We ran PBE on PtPd2NiSi4 in Pm and found that its DOS within ~0.2 eV of EF is 0.294 states/eV per atom.
When orthorhombic Cd5ZnP2BiAs in Amm2, #38 is calculated with PBEsol, the average volume per atom is 24.4 A^3/atom.
We ran r²SCAN on Sn2GeSi in P-4m2 (+1% uniaxial strain along [110]) and found that its unit-cell edge length a is 4.312 Å, its c-axis lattice parameter is 6.035 Å, its crystallographic density Dx is 5.005 g/cm^3, its mean nearest-neighbour (NN) spacing is 2.624 Å, its d_min(Si–first shell) is 2.617 Å and its longest center-to-vertex distance in the Si coordination polyhedron is 2.617 Å.
When ZrTa in P-3m1 is calculated with PET-OMAD-S (machine-learned potential) (remark: without LO-TO splitting), the top zone-centre optical mode is 174 cm^-1.
We ran PBE on rhombohedral AgLaNCl in R3m, #160 (remark: doubtful: it includes the strain energy of another functional's geometry) and found that its ΔHf is -0.96 eV/atom.
When orthorhombic ordered Cd0.5Zn0.5S0.5Se0.5 in Pmc21, #26 (+2.4% uniaxial strain along [010], other dimensions held) is calculated with PBEsol (remark: without LO-TO splitting), the top zone-centre optical mode is 273 cm^-1.
When hexagonal cesium bromide (CsBr) in P63/mmc, #194 is calculated with MACE-MPA-0+D3(BJ) (machine-learned potential), the total energy with respect to the NaCl-type structure is 77.01 meV per atom.
Experiment gives unstrained PtBi2 (Pa-3) a volume of 25.09 Å³/atom (diffraction). We ran PET-OMat-S (machine-learned potential) on trigonal platinum dibismuthide (PtBi2) in P31m, #157 (-1.5% biaxial strain in the (0001) plane) and found that its average volume per atom is 27.1 A^3/atom.
We ran PBE on tetragonal Co3Ag in I4/mmm, #139 (spins alternating (100) planes) and found that its net spin moment is 0.00 μB per atom.
When Ti3Nb3Al2C4 in P3m1 is calculated with r²SCAN, the ΔHf is -0.81 eV/atom.
We ran PBE on orthorhombic ordered Hf0.5Zr0.5SiO4 in C222, #21 (remark: doubtful) and found that its hole eff. mass (directional harmonic avg.) is 5.091 m0.
Experiment gives W (Im-3m) a bulk modulus of 300 GPa (single crystal, from elastic constants). We ran PBE on alpha-tungsten and found that its bulk modulus B is 305 GPa.
In experiments on unstrained ZrO2 (tetragonal, P42/nmc), the band gap is 5.8 eV. We ran rev-vdW-DF2 on tetragonal zirconium dioxide (-1% biaxial strain in the (001) plane) (remark: doubtful: the cell isn't fully relaxed) and found that its calculated energy gap is 4.10 eV.
We ran LDA on beta-Hg2MoO4 in P21/c (+2.4% uniaxial strain along [001]) (remark: doubtful) and found that its effective mass of electrons is 1.23 m0.
We ran PBEsol on SnZrO3 in R3m (+0.5% biaxial strain in the (0001) plane) and found that its static εr is 25.6.
When Gd2CuO4 (I4/mmm) is measured, the volume is 12.75 Å³/atom (diffraction). When tetragonal gadolinium cuprate (Gd2CuO4) in I4/mmm, #139 is calculated with PBEsol, the average volume per atom is 12.5 A^3/atom.
When ZrSi2O6 in C222 (-1.2% biaxial strain in the (001) plane) is calculated with PBEsol, the unit-cell edge length a is 5.125 Å, the cell parameter along the b axis is 9.790 Å, the c-axis lattice parameter is 6.099 Å, the crystallographic density Dx is 2.642 g/cm^3, the mean nearest-neighbour (NN) spacing is 1.656 Å and the d_min(O–first shell) is 1.617 Å.
When hexagonal close-packed technetium (-1.2% uniaxial strain along [1-100]) is calculated with PET-OMAD-S (machine-learned potential), the strain energy is 1.439 meV per atom and the axial stress under uniaxial loading (tensile positive) is -3.003 GPa.
We ran PBE+D3(BJ) on rhombohedral ordered BiSbSe1.5Te1.5 in R3m, #160 (-1% biaxial strain in the (0001) plane) and found that its (0001) out-of-plane strain is 1.103 %.
When K2Sb2ZrS6 in P-3 is calculated with PBE, the calculated energy gap is 1.58 eV.
We ran PBEsol on rhombohedral Fe3Al3Se4O4 in R3m, #160 (remark: doubtful: it includes the strain energy of another functional's geometry) and found that its ΔHf is -1.02 eV/atom.
We ran MACE-MPA-0 (machine-learned potential) on rhombohedral ordered In0.75Ga0.25As in R3m, #160 (+1.6% biaxial strain in the (0001) plane) and found that its average volume per atom is 28.9 A^3/atom.
When rhombohedral PbHgSTe in R3m, #160 is calculated with PBEsol, the average volume per atom is 33.6 A^3/atom.
We ran MACE-MPA-0 (machine-learned potential) on orthorhombic Fe3RhCo2 in Pmma, #51 (+1.6% uniaxial strain along [001], other dimensions held) and found that its strain energy is 2.703 meV per atom and its axial stress under uniaxial loading (tensile positive) is 4.288 GPa.
When LuPtGa2 in P4/mmm is calculated with PBEsol, the average volume per atom is 17.4 A^3/atom.
We ran PBE on orthorhombic TiAlNb5Ru7 in Amm2, #38 (+1% uniaxial strain along [010]) (remark: doubtful: the average over energy may be far from the value at the Fermi level itself, and can even change the other way) and found that its DOS within ~0.4 eV of EF is 0.753 states/eV per atom.
We ran PBE on cubic K2NbSbO6 in Fm-3m, #225 and found that its calculated direct gap Eg,dir is 2.036 eV.
We ran PBEsol on tetragonal Cs2CdPbBr6 in P4/mmm, #123 (+3% biaxial strain in the (100) plane) and found that its average volume per atom is 38.8 A^3/atom.
In experiments on CdO (Fm-3m), the smallest direct gap is 2.28 eV. When hexagonal cadmium(II) oxide (CdO) in P63/mmc, #194 is calculated with r²SCAN+D4 (remark: doubtful: the gap is so narrow that the bands may be crossed or inverted), the calculated direct gap Eg,dir is 0.023 eV.
We ran r²SCAN on tetragonal ordered Ge0.5Sn0.5O in P4/nmm, #129 and found that its calculated direct gap Eg,dir is 1.075 eV.
Experimentally, CdTe (phase not stated) has a bulk modulus of 44.5 GPa (4 K, adiabatic). We ran SevenNet-0+D3(BJ) (machine-learned potential) on wurtzite cadmium telluride in P63mc, #186 and found that its bulk modulus B is 40 GPa.
When VWN2Se2 in P4/mmm is calculated with PBEsol, the net spin moment is 0.19 μB per atom.